DFT results

Crystal  Space group  Functional  Result  experiment
hexagonal EuF$_{6}$Th  P$\bar{6}$m2, #187  r2SCAN  maximum on-site magnetic moment 6.66 Bohr magnetons; magnetization 0.74 T; magnitude of the spin polarisation P at the Fermi energy 100 %; E(lowest non-FM order) − E(FM) 5 meV per magnetic atom  -
tetragonal CoO$_{5}$Sr$_{2}$Tl  P4/mmm, #123  r2SCAN  crystallographic density D$_{x}$ 7.09 g cm⁻³; E$_{coh}$ per atom 4.70 eV per atom; DOS at E$_{F}$ 0.19 per eV per atom  -
trigonal AlLaO$_{6}$Te  P312, #149  HSE06  calculated band gap 5.62 eV  -
monoclinic Cr$_{2}$FO$_{3}$  Cc, #9  r2SCAN+U  average volume per atom 9.9 Å^3/atom  -
tetragonal As$_{2}$Fe$_{2}$K  I4/mmm, #139  r2SCAN  net spin moment 0.00 μB per atom  -
antiperovskite InNPr$_{3}$  -  PBE  crystallographic density D$_{x}$ 6.93 g cm⁻³; DOS at E$_{F}$ 0.40 per eV per atom  -
monoclinic CuO$_{3}$V  P2$_{1}$/m, #11  HISS  band gap calculated with HISS 1.83 eV; calculated HISS minimum direct gap minus fundamental gap 0.00 eV  -
Li10Ti3Si2O15  Cmc21  r2SCAN  E$_{form}$ -2.77 eV per atom  -
monoclinic S$_{5}$Sc$_{2}$Zr  C2/m, #12  r2SCAN  average volume per atom 22.6 Å^3/atom  -
trigonal Br$_{6}$CdHf  P$\bar{3}$1c, #163  r2SCAN+rVV10  net spin moment 0.00 μB per atom  -
CsLiF2  Ima2  r2SCAN  net spin moment 0.00 μB per atom  -
monoclinic CaNi$_{3}$P$_{6}$  P2/m, #10  r2SCAN  net spin moment 0.00 μB per atom  -
rhombohedral F$_{6}$LiRu  R$\bar{3}$, #148  r2SCAN  average volume per atom 12.3 Å^3/atom  -
cubic Br$_{3}$CsIn  Fm$\bar{3}$m, #225  r2SCAN+rVV10  E$_{form}$ -1.41 eV per atom  -
CaSbO2Cl  P21/m  r2SCAN  E$_{form}$ -2.29 eV per atom  -
trigonal Be$_{3}$CuIr$_{2}$  P$\bar{3}$m1, #164  r2SCAN  E$_{form}$ -0.50 eV per atom  -
Sc2MnFeSi2  Pmc21  r2SCAN  E(lowest non-FM order) − E(FM) -71 meV per magnetic atom  -
cubic NOU  F$\bar{4}$3m, #216  r2SCAN  maximum on-site magnetic moment 0.98 Bohr magnetons; magnetization 0.31 T; E(lowest non-FM order) − E(FM) 32 meV per magnetic atom  -
LiCoPO4  Cc  r2SCAN+U  average volume per atom 12.0 Å^3/atom  LiCoPO4 (Pnma): volume = 10.15 Å³/atom (243 K, diffraction)
LuOsGe  P-62m  r2SCAN  maximum on-site magnetic moment 0.35 Bohr magnetons; magnetization 0.03 T; magnitude of the spin polarisation P at the Fermi energy 13 %; E(lowest non-FM order) − E(FM) 1 meV per magnetic atom  -
Cs3Co3FeO8  P-4  r2SCAN+U  average volume per atom 19.0 Å^3/atom  -
triclinic MnO$_{3}$Tc  P$\bar{1}$, #2  r2SCAN+U  maximum on-site magnetic moment 4.04 Bohr magnetons; magnetization 0.00 T; E(lowest non-FM order) − E(FM) -115.9 meV per magnetic atom  -
AgHgI3  Cc  r2SCAN+rVV10  elastic shear modulus 6 GPa; Young's modulus of elasticity 15 GPa  -
VMoCl4F2  C2/m  r2SCAN+U  E$_{form}$ -1.93 eV per atom  -
trigonal Ba$_{2}$F$_{6}$Mg  P$\bar{3}$m1, #164  HSE06  average volume per atom 14.4 Å^3/atom  -
tetragonal AsSeU  P4/nmm, #129  PBE  average volume per atom 22.3 Å^3/atom  volume = 22.11 Å³/atom (diffraction)
monoclinic Mg$_{2}$O$_{5}$Sb$_{2}$  C2/c, #15  PBE  crystallographic density D$_{x}$ 3.63 g cm⁻³; E$_{coh}$ per atom 4.56 eV per atom  -
trigonal Ni$_{2}$O$_{6}$U  P312, #149  r2SCAN  net spin moment 0.22 μB per atom  -
tetragonal Ba$_{2}$FO$_{3}$Tl  P4/nmm, #129  r2SCAN  first-step weight loss due to O$_{2}$ release 2.9 %  -
orthorhombic Rb$_{3}$(OH)$_{3}$·2H$_{2}$O  Imm2, #44  HSE06  calculated E$_{g}$ (direct) 5.31 eV  -
monoclinic Be$_{2}$F$_{6}$Mn  C2, #5  r2SCAN+U  maximum on-site magnetic moment 4.11 Bohr magnetons; magnetization 0.51 T; E(lowest non-FM order) − E(FM) 0.0 meV per magnetic atom  -
KScS2  R-3m  r2SCAN  E$_{form}$ -2.03 eV per atom  -